When tetragonal TiVO4 in I-4m2, tetragonal ((001)-plane biaxial strain: +3.6%) is calculated with DFT (LDA), the magnetic moment per atom is 0.16 μB/atom.

When tetragonal YInF6 in P4/mmm, tetragonal ((110)-plane biaxial strain: -0.75%) is calculated with DFT (PBEsol) (remark: doubtful), the hole conductivity effective mass (directional harmonic mean) is 3.468 m_e.

We ran GFN1-xTB (tight binding) on orthorhombic Ge3Si11 in Imm2, orthorhombic (P = 1.5 GPa) (remark: doubtful) and found that its average electron effective mass is 0.47 m_e.

When cubic NaBaHfBiO6 in F-43m, cubic is calculated with DFT (r2SCAN), the average electron effective mass is 0.36 m_e.

When tetragonal SrAl2TiO6 in P4/mmm, tetragonal (in the unit cell of SrAl2HfO6) is calculated with DFT (PBEsol), the calculated Eg (direct) is 0.871 eV.

When cubic VCo2Ge in Fm-3m, cubic (in the unit cell of VCo2Si) is calculated with DFT (PBE), the mean nearest-neighbor separation is 2.455 angstrom and the ⟨dNN⟩ (Ge site, 8-fold coordination) is 2.455 angstrom.

When CuAl in P-6m2 (-2.25% uniaxial strain along [0001]) is calculated with DFT (LDA), the atomic volume is 12.7 A^3/atom. Measurements on unstrained CuAl (C2/m) find a volume of 14.03 Å³/atom (diffraction).

When rhombohedral Hf2Zr2NbN5 in R-3m, rhombohedral is calculated with PET-OMat-S (machine-learned potential), the lowest zone-centre optic mode frequency (negative when imaginary) is 80.02 cm^-1.

When tetragonal Ca2HfSnO6 in P4/mmm, tetragonal is calculated with rSCAN, the average electron effective mass is 0.34 m_e.

We ran DFT (LDA) on matlockite PbFCl ((100)-plane biaxial strain: -3%) and found that its E_strain is 10.17 meV atom⁻¹ and its direction-averaged in-plane stress σip (positive for tension) is -2.956 GPa.

We ran HSEsol on Hf3TiS8 in P-4m2 and found that its calculated band-gap energy is 1.17 eV.

When tetragonal W2B in I4/mcm, tetragonal ((001)-plane biaxial strain: -2%) is calculated with SCAN, the average DOS within approximately ±0.2 eV of the Fermi level is 0.490 states/eV per atom.

We ran DFT (PBE) on HfZr3N4 in C2/m (-3% uniaxial strain along [100]) and found that its atomic volume is 11.9 A^3/atom.

When tetragonal Cs2LiSbCl6 in P4/mmm, tetragonal is calculated with PET-OMat-S (machine-learned potential), the elastic modulus C44 is 6.06 GPa.

We ran DFT (PBE) on tetragonal LiCo2Sn6 in P4/mbm, tetragonal and found that its atomic volume is 19.8 A^3/atom.

We ran DFT (r2SCAN) on monoclinic Cd5ZnS5Se in P2, monoclinic (uniaxial strain ε = +1.5% along [001]) and found that its hole conductivity effective mass (directional harmonic mean) is 0.347 m_e, its E_strain is 0.543 meV atom⁻¹ and its longitudinal stress in uniaxial tension (+) or compression (−) is 0.531 GPa.

When trigonal NbW2Mo3C6 in P3m1, trigonal is calculated with DFT (PBEsol), the atomic volume is 10.4 A^3/atom.

When trigonal ZnSnS3 in P3m1, trigonal (starting from the monoclinic Cm structure) is calculated with PET-OMat-S+D3(BJ) (machine-learned potential), the energy relative to the P3m1 phase is 0.00 meV atom⁻¹.

When Cs2SrV4O12 in P4/mmm is calculated with LDA+U, the calculated band-gap energy is 2.62 eV.

We ran DFT (PBE) on corundum-type In2O3 in R-3c and found that its energy relative to the Ia-3 phase is 29.40 meV atom⁻¹.

When rhombohedral Li4In2GaBi in R-3m, rhombohedral is calculated with AM05 (remark: doubtful), the average DOS within approximately ±0.2 eV of the Fermi level is 0.322 states/eV per atom.

We ran rigid-ion Morse (force field) on brookite TiO2 in Pbca, orthorhombic ((100)-plane biaxial strain: -1.5%) and found that its E_strain is 5.847 meV atom⁻¹ and its direction-averaged in-plane stress σip (positive for tension) is -5.899 GPa.

We ran DFT (r2SCAN) on a sheet of In3GaSe3S (-2.4% biaxial strain in its plane) and found that its hole conductivity effective mass (directional harmonic mean) is 0.297 m_e.

We ran PET-OMAD-S (machine-learned potential) on orthorhombic Cd4BeSe2Te3 in Imm2, orthorhombic and found that its lowest zone-centre optic mode frequency (negative when imaginary) is 29.51 cm^-1.

When orthorhombic Nb2WMo in Pmm2, orthorhombic is calculated with MACE-MPA-0 (machine-learned potential), the atomic volume is 16.9 A^3/atom.

We ran DFT (r2SCAN) on wurtzite InN in P63mc and found that its atomic volume is 15.6 A^3/atom. Measurements on it find a volume of 15.39 Å³/atom (diffraction).

We ran PBE+U on TiSiO4 in Cmmm (-2.25% biaxial strain in the (010) plane) and found that its calculated band-gap energy is 1.45 eV.

When trigonal Al4TeSe2S in P31m, trigonal is calculated with r2SCAN+rVV10 (remark: doubtful: it includes the strain energy of another functional's geometry), the energy relative to the P3m1 ordering is -28.29 meV atom⁻¹.

We ran PBE+D3(BJ) on trigonal ReMoS2Te2 in P3m1, trigonal ((0001)-plane biaxial strain: +1.6%) and found that its out-of-plane strain normal to (0001) is -1.103 %.

We ran DFT (LDA) on hexagonal ZrFe6Ge6 in P6/mmm, hexagonal (spin-polarized, FM) and found that its magnetic moment per atom is 0.77 μB/atom.

When rhombohedral Ga2TeSe in R3m, rhombohedral ((0001)-plane biaxial strain: +2%) is calculated with PBE+D3(BJ), the unit-cell edge length a is 4.017 angstrom, the unit-cell parameter c is 23.91 angstrom, the crystal density is 5.159 g/cm3, the mean nearest-neighbor separation is 2.526 angstrom, the minimum distance from Te to its nearest neighbors is 2.657 angstrom and the longest center-to-vertex distance in the Te coordination polyhedron is 2.657 angstrom.

We ran EAM (force field) on trigonal FePtNi4 in P3m1, trigonal ((0001)-plane biaxial strain: -0.5%) and found that its atomic volume is 11.5 A^3/atom.